Simulation summary

With optB88-vdW, we obtain for 1T-HfSe2 (P-3m1, trigonal) a G_Hill of 26.41 GPa, an E_Hill of 64.63 GPa, a C11 of 121.7 GPa, a C12 of 25.49 GPa and a C13 of 12.44 GPa. Calculations on CuTlSSe (Pmm2, orthorhombic) with PBEsol yield a G_Hill of 19.67 GPa, an E_Hill of 53.34 GPa, a Poisson's ratio ν_H in the Hill approximation of 0.356, an aggregate compressional wave velocity V_P of 3.619 km/s, a transverse sound velocity v_t of the polycrystalline aggregate of 1.713 km/s and a θ_D^el of 200.4 K. Calculations on Mg3O2Se (P-3m1, trigonal) with WC yield a G_Hill of 49.84 GPa, an E_Hill of 129.4 GPa, a C11 of 165.0 GPa, a C12 of 96.53 GPa, a C13 of 65.91 GPa and a C33 of 175.7 GPa. With PBE+D3(BJ), we obtain for B3 ZnO a G_Hill of 38.28 GPa, an E_Hill of 105.1 GPa, a C11 of 161.6 GPa, a C12 of 124.9 GPa and a C44 of 62.37 GPa. Experiment gives ZnO (P63mc) a Young's modulus of 122 GPa (single crystal). Experiment gives ZnO (wurtzite, P63mc) a shear modulus of 46.3 GPa (single crystal, 298 K, Hill average from single-crystal constants, ultrasonic pulse). Calculations on wurtzite CdS (P63mc, hexagonal) with r²SCAN+D3(BJ) yield a G_Hill of 16.24 GPa, an E_Hill of 44.86 GPa, a C11 of 85.77 GPa, a C12 of 54.72 GPa and a C13 of 47.38 GPa. In the lab, it shows a shear modulus of 15 GPa (hexagonal, polycrystal, 293 K), a Young's modulus of 45 GPa, a C11 of 81 GPa (wurtzite, single crystal, isothermal, static bending and torsion), a C12 of 58.1 GPa (hexagonal, single crystal) and a C13 of 47.3 GPa (greenockite, single crystal, 298 K). With MACE-MPA-0 (machine-learned potential), we obtain for SnGe2SiO8 (Imm2, orthorhombic) a G_Hill of 121.5 GPa, an E_Hill of 305.9 GPa, a Poisson's ratio ν_H in the Hill approximation of 0.259, an aggregate compressional wave velocity V_P of 8.009 km/s, a transverse sound velocity v_t of the polycrystalline aggregate of 4.569 km/s and a θ_D^el of 702.0 K. Calculations on B2SbAs (P-4m2) with r2SCAN yield a G_Hill of 108.3 GPa, an E_Hill of 249.5 GPa, a C11 of 274.0 GPa, a C12 of 18.96 GPa and a C13 of 62.33 GPa. Calculations on Fe9CoPtPd (Pm, monoclinic) with EAM (force field) yield a G_Hill of 79.48 GPa, an E_Hill of 210.2 GPa, a Poisson's ratio ν_H in the Hill approximation of 0.322, an aggregate compressional wave velocity V_P of 5.465 km/s, a transverse sound velocity v_t of the polycrystalline aggregate of 2.800 km/s and a θ_D^el of 410.4 K. Calculations on NaBiTe2 (P3m1, trigonal) with PET-OMat-S (machine-learned potential) yield a G_Hill of 3.40 GPa, an E_Hill of 9.49 GPa, a C11 of 26.41 GPa, a C12 of 24.23 GPa, a C13 of 6.86 GPa and a C33 of 17.88 GPa. Calculations on beta-HgS (at the lattice parameters of CdS) with PET-OMat-S (machine-learned potential) yield a G_Hill of 17.58 GPa, an E_Hill of 47.91 GPa, a C11 of 70.70 GPa, a C12 of 51.88 GPa, a C44 of 26.69 GPa and a Poisson's ratio ν_H in the Hill approximation of 0.363. When unstrained HgS (cubic, F-43m) is measured, the C11 is 81.3 GPa, the C12 is 62.2 GPa and the C44 is 26.4 GPa. Calculations on Co6Mn (P-3m1) with PET-OMat-S (machine-learned potential) yield a G_Hill of 102.7 GPa, an E_Hill of 222.8 GPa, a C11 of 242.6 GPa, a C12 of 36.20 GPa, a C13 of -3.29 GPa and a C33 of 262.3 GPa. Calculations on TiRuCN (R3m, rhombohedral) with PET-OMAD-S (machine-learned potential) yield a G_Hill of 78.31 GPa, an E_Hill of 213.4 GPa, a C11 of 500.5 GPa, a C12 of 205.3 GPa, a C13 of 151.3 GPa and a C33 of 358.3 GPa. With PBE, we obtain for GaAlP2 (P-4m2) a G_Hill of 48.98 GPa, an E_Hill of 121.9 GPa, a C11 of 153.7 GPa, a C12 of 28.28 GPa and a C13 of 56.60 GPa. With PET-OMAD-S (machine-learned potential), we obtain for Hf4C3N (Cmmm, orthorhombic) a G_Hill of 169.9 GPa and an E_Hill of 412.5 GPa. Calculations on rhombohedral perovskite KNbO3 with PET-OMAD-S (machine-learned potential) yield a G_Hill of 42.99 GPa, an E_Hill of 115.5 GPa, a C11 of 221.2 GPa, a C12 of 89.92 GPa, a C13 of 65.89 GPa and a C33 of 223.6 GPa. Calculations on CoCu2Al2 (Imm2, orthorhombic) with EAM (force field) (remark: doubtful: it relaxed to a cell whose proportions differ from the given one's by over 8%) yield a G_Hill of 26.49 GPa and an E_Hill of 72.29 GPa. With rigid-ion Morse (force field), we obtain for Sn3GeO8 (Cmmm) a G_Hill of 127.5 GPa, an E_Hill of 322.6 GPa, a Poisson's ratio ν_H in the Hill approximation of 0.265, an aggregate compressional wave velocity V_P of 7.645 km/s, a transverse sound velocity v_t of the polycrystalline aggregate of 4.321 km/s and a θ_D^el of 637.9 K. With MACE-MPA-0 (machine-learned potential), we obtain for Sn5Si3 (P3m1) a G_Hill of 16.56 GPa, an E_Hill of 45.03 GPa, a C11 of 73.50 GPa, a C12 of 42.70 GPa, a C13 of 39.34 GPa and a C33 of 91.56 GPa. Calculations on HgTe (F-43m, cubic) with PET-OMat-S (machine-learned potential) yield a G_Hill of 17.59 GPa, an E_Hill of 45.34 GPa, a total energy with respect to the P3221 structure of -45.99 meV atom⁻¹, a Poisson's ratio ν_H in the Hill approximation of 0.289, an aggregate compressional wave velocity V_P of 2.839 km/s and a transverse sound velocity v_t of the polycrystalline aggregate of 1.547 km/s. In the lab, it shows a shear modulus of 14.6 GPa (290 K, Hill average from single-crystal stiffnesses), a Young's modulus of 39.4 GPa (290 K, Hill average from single-crystal stiffnesses), a Poisson's ratio of 0.344 (isotropic average of measured elastic constants) and a longitudinal speed of sound of 2.76 km/s (298 K). With MACE-MPA-0 (machine-learned potential), we obtain for In3As2Sb (Imm2, orthorhombic) a G_Hill of 17.78 GPa, an E_Hill of 47.19 GPa, a Poisson's ratio ν_H in the Hill approximation of 0.327, a H_V (empirical estimate) of 2.684 GPa, an aggregate compressional wave velocity V_P of 3.591 km/s and a transverse sound velocity v_t of the polycrystalline aggregate of 1.820 km/s. With MACE-MPA-0 (machine-learned potential), we obtain for CuGaO2 (R3m, rhombohedral) a G_Hill of 24.99 GPa, an E_Hill of 69.02 GPa, a C11 of 188.2 GPa, a C12 of 128.9 GPa, a C13 of 63.62 GPa and a C33 of 89.71 GPa. With EAM (force field), we obtain for CoPt3Ni2 (C2/m, monoclinic) a G_Hill of 61.08 GPa, an E_Hill of 167.6 GPa, a Poisson's ratio ν_H in the Hill approximation of 0.372, an aggregate compressional wave velocity V_P of 4.257 km/s, a transverse sound velocity v_t of the polycrystalline aggregate of 1.922 km/s and a θ_D^el of 276.2 K. With MACE-MPA-0 (machine-learned potential), we obtain for BeCd2O3 (Imm2) a G_Hill of 39.55 GPa and an E_Hill of 106.8 GPa. With PBEsol, we obtain for In2BiSbTe4 (C2/m, monoclinic) a G_Hill of 25.28 GPa, an E_Hill of 62.58 GPa, a Poisson's ratio ν_H in the Hill approximation of 0.238, an aggregate compressional wave velocity V_P of 3.224 km/s, a transverse sound velocity v_t of the polycrystalline aggregate of 1.891 km/s and a θ_D^el of 197.7 K.